First-principles data

Cd4SnSe5 (space group I4/mmm, tetragonal), +2% [110] uniaxial strain by rev-vdW-DF2 => electronic DOS in a window of about ±0.2 eV centered on the Fermi energy 0.180 states/eV per atom
Sr2Zn4GaSnGe2 (space group Amm2, orthorhombic) by DFT-r2SCAN => electronic DOS in a window of about ±0.2 eV centered on the Fermi energy 0.189 states/eV per atom
GeZr3C3Sn (space group Pmm2) by SCAN => electronic DOS in a window of about ±0.2 eV centered on the Fermi energy 0.440 states/eV per atom
L12 Fe3Ga, under +3% shear between [001] and [110] by DFT-HSE06 => electronic DOS in a window of about ±0.2 eV centered on the Fermi energy 0.436 states/eV per atom, spin polarisation near the Fermi level -41.96 %, maximum local spin moment 3.006 μB, strain energy per atom -3.926 meV per atom, shear stress 0.469 GPa [measured: unstrained Fe3Ga (Fm-3m): ordered moment = 2.5 μB (for Fe)]
Zr3Te (space group Pm-3n, cubic), with the lattice vectors of Ti3Te by SCAN+rVV10 => electronic DOS in a window of about ±0.2 eV centered on the Fermi energy 1.091 states/eV per atom
FeN2 (space group Pnnm), on the lattice of RuN2 by PBEsol+SOC => electronic DOS in a window of about ±0.2 eV centered on the Fermi energy 1.187 states/eV per atom, maximum local spin moment 1.692 μB, maximum absolute local orbital moment 0.059 μB
ordered Hf0.5Zr1.5Pd (space group P4mm, tetragonal) by DFT (LDA) => electronic DOS in a window of about ±0.2 eV centered on the Fermi energy 0.669 states/eV per atom
LaYRu2Co2B4 (space group C222, orthorhombic), +1.5% [100] uniaxial strain by DFT-PBEsol => electronic DOS in a window of about ±0.2 eV centered on the Fermi energy 0.275 states/eV per atom, strain energy per atom 2.760 meV per atom, uniaxial stress (tension positive) 4.509 GPa